First-principles data

CdZrF6 (space group Fm-3m), compare: mixture by PBEsol -> V_PBEsol 18.85 Å³/atom, E_f (PBEsol) -3.152 eV/atom
tetragonal ThNi8BeSi4 (space group I4/mcm) by PBEsol -> full-QHA α_V/3 at room temperature (PBEsol) 10.5 ×10⁻⁶ K⁻¹, proportion of the expansion from γ > 0 modes offset by γ < 0 modes at room temperature in PBEsol 0.0 %
hexagonal CsLaO2 (space group P63/mmc) by HSE06 -> computed E_g^dir 4.30 eV, mass per unit volume 5.99 g/cm3, ΔE vs. competing phases -55 meV per atom
Rb2SnF6 (space group P-3m1) by r2SCAN -> magnetization M 0.00 μB per atom
rhombohedral Cs2Mn2O3N (space group R3) by r2SCAN+rVV10 -> computed E_g^dir 1.60 eV
tetragonal La2Au2Bi (space group P4/mbm) by PBE -> magnetization M 0.00 μB per atom
monoclinic Mo2Al3Si (space group C2) by r2SCAN -> cell volume per atom 14.6 Å³/atom
tetragonal K2BaSiO4 (space group I4/mcm), compare: mixture by PBEsol -> V_PBEsol 16.37 Å³/atom, E_f (PBEsol) -2.463 eV/atom
orthorhombic Cs4KGdTe4 (space group I222) by PBE -> mass per unit volume 3.75 g/cm3, ΔE vs. competing phases 25 meV per atom, E_coh per atom 2.88 eV/atom
trigonal MgGe(BO3)2 (space group P-31c) by r2SCAN -> computed E_g^dir 4.81 eV
orthorhombic SrCaHf2O6 (space group Imm2) by PBE0 -> computed E_g^dir 6.51 eV, mass per unit volume 7.26 g/cm3, ΔE vs. competing phases 20 meV per atom
hexagonal TaC (space group P63/mmc), compare: structure by RPBE -> V_0 (RPBE) 11.53 Å³/atom, ΔE_f (RPBE) -0.504 eV/atom [experimental value: TaC (Fm-3m): volume = 11.04 Å³/atom (diffraction), formation enthalpy = -146.5 kJ/mol (298 K)]